Computed values

Crystal  Space group  Case  Theory  Remark  Result  expt.
Cu6PtRh  P-6m2  -  LAK  -  density of states within about 0.2 eV of the Fermi level 0.496 states/eV per atom  -
CuPt2  I4/mmm  constrained to the Co2Cu lattice  PBEsol  -  theoretical band gap 0.00 eV  -
WTaCN  Cm  -  PET-MAD-S 1.6 (machine-learned potential)  -  volume 10.7 Å³ per atom  -
Sn2AgAu2  I4_1/amd  -  PBEsol+D3  doubtful: it includes the strain energy of another functional's geometry  formation energy 0.01 eV per atom  -
wurtzite InP  P63mc  -1.6% uniaxial strain along [1-100]  GFN1-xTB (tight binding)  -  volume 26.5 Å³ per atom  unstrained InP (F-43m): volume = 25.27 Å³/atom (diffraction)
Bi4K2S7  C2/c  -  PBEsol  -  mean electron effective mass 1.04 electron masses  -
ordered W0.5Mo0.5Pt  Pm  uniaxial strain ∥ [001]: +4.5%  revTPSS  -  theoretical band gap 0.00 eV  -
AlB3N4  P-6m2  -  r²SCAN+rVV10  -  theoretical band gap 2.94 eV  -
GaIn4AlTe3Se3  -  2D form, both in-plane lattice constants changed by -1.5%  rSCAN  doubtful  electron affinity 3.64 eV  -
Ru2CrTaN4  P3m1  -  PBEsol  -  density of states within about 0.2 eV of the Fermi level 0.770 states/eV per atom; spin polarisation near the Fermi level 25.80 %; largest spin moment on one atom 1.658 μB  -
Sr2ZrTiO6  I4/m  -  MACE-MPA-0 (machine-learned potential)  -  volume 13.3 Å³ per atom  -
SnSiO4  I41md  -  MACE-MPA-0+D3(BJ) (machine-learned potential)  -  shear modulus (Hill average) 89.94 GPa; Young's modulus (Hill average) 237.3 GPa; elastic constant C11 419.8 GPa; elastic constant C12 10.21 GPa; elastic constant C13 161.9 GPa; elastic constant C33 558.4 GPa  -
ZnCu2Ni  P4/mmm  -  PBEsol  -  volume 11.4 Å³ per atom  volume = 12.01 Å³/atom (diffraction)
W2MoO9  Cmmm  +2.25% biaxial strain in the (001) plane, other dimensions held  PBE  -  mean distance to the nearest neighbour 1.933 Å; shortest distance from Mo to its first shell of neighbours 1.915 Å; longest distance from Mo to its first shell of neighbours 1.949 Å  -
PbSnSeTe  P4/mmm  at 3 GPa  PBEsol  -  volume 28.5 Å³ per atom  -
GeSc2Se2Te2  I-4m2  -  PBE  -  formation energy -0.98 eV per atom  -
GaAlO3  R-3  ε_biax = -3% in the (0001) plane  PBEsol  doubtful  energy relative to the unstrained cell 28.31 meV/atom  -
C  Ia-3  +2.4% biaxial strain in the (110) plane, other dimensions held  r²SCAN  -  theoretical smallest direct gap 2.729 eV  unstrained C (diamond, Fd-3m): smallest direct gap = 7.3 eV (Γ25'v to Γ15c)
SbGaBN3  Cm  -  PBEsol  -  density of states within about 0.2 eV of the Fermi level 0.185 states/eV per atom  -
A15 SnV3  -  -  r²SCAN  -  volume 15.1 Å³ per atom  volume = 15.35 Å³/atom (diffraction)
TiSi  Cmmm  -  r²SCAN  -  volume 14.4 Å³ per atom  -
Cr3NaCs2F12  R-3m  -  r²SCAN  -  largest spin moment on one atom 2.860 μB  -
Cr2NaK3O8  P-3m1  uniaxial strain ∥ [0001]: -1%  SevenNet-l3i5 (machine-learned potential)  -  volume 16.7 Å³ per atom  unstrained Cr2NaK3O8 (P-3m1): volume = 15.97 Å³/atom (diffraction)
InGaBi2  P-4m2  -  MACE-MPA-0 (machine-learned potential)  -  formation energy 0.02 eV per atom  -
PbTiO2S  P4/mmm  -  PBE  -  theoretical band gap 0.29 eV  -
Si5C3Ge2  Imm2  -  PBEsol  -  volume 13.8 Å³ per atom  -
Hf3C2  P6_3/mmc  under an applied pressure of 6 GPa  LDA (VWN)  -  density of states within about 0.2 eV of the Fermi level 0.259 states/eV per atom  -
MnN  P63mc  -  CHGNet 0.3.0 (machine-learned potential)  -  volume 9.9 Å³ per atom  -
CaZn2AsBi  P3m1  -  LDA  -  volume 22.7 Å³ per atom  -
FeInZn3O6  Cm  -  PBE+U  -  volume 12.4 Å³ per atom  -
ordered MoSe0.5Te1.5  P3m1  uniaxial strain ∥ [0001]: +0.8%  rev-vdW-DF2  -  lattice constant a 3.474 Å; lattice constant c 13.90 Å; density 7.471 g/cm³; mean distance to the nearest neighbour 2.672 Å; shortest distance from Se to its first shell of neighbours 2.569 Å; longest distance from Se to its first shell of neighbours 2.569 Å  -
NiPdCoMn  Pmmm  ε_biax = +0.5% in the (001) plane  PBEsol  -  volume 12.0 Å³ per atom  -